C13H15NO5 (P-1) / HSE06 / calculated lowest direct bandgap 3.50 eV / calculated SOC-corrected band gap 3.41 eV
In2CdPbBr6 (P4mm) / HSE06 / calculated lowest direct bandgap 3.42 eV / calculated SOC-corrected band gap 2.54 eV / calculated Eg^dir (with SOC) 2.95 eV
CDO-type zeolite silicon(IV) oxide (Cmcm) / r²SCAN / calculated lowest direct bandgap 6.28 eV [measured: SiO2 (P42/mnm): optical gap 8.75 eV (single crystal, 290 K, optical absorption threshold)]
(H3O)Cl·H2O (P21/c) / HSE06 / calculated lowest direct bandgap 6.75 eV / calculated SOC-corrected band gap 6.74 eV
PdLiKF6 (P312) / HSE06 / calculated lowest direct bandgap 4.66 eV / calculated SOC-corrected band gap 4.56 eV
Mn3Na2I2Cl6 (R-3m) / HSE06 / calculated lowest direct bandgap 4.04 eV / calculated SOC-corrected band gap 3.84 eV
C6H8Cl2F3N3 (Cmcm) / HSE06 / calculated lowest direct bandgap 3.61 eV / calculated SOC-corrected band gap 3.61 eV
layered perovskite strontium pyroniobate (Cmc21) / GW (G0W0 from r2SCAN) / calculated lowest direct bandgap 4.81 eV / spectral weight of the quasiparticle peak at the VBM 0.75 / QP weight at the CBM 0.80 / calculated SOC-corrected band gap 4.58 eV / calculated Eg^dir (with SOC) 4.81 eV [measured: optical gap 3.87 eV (at an unstated temperature, by diffuse reflectance, on a powder), band gap 4.0 eV (layered perovskite)]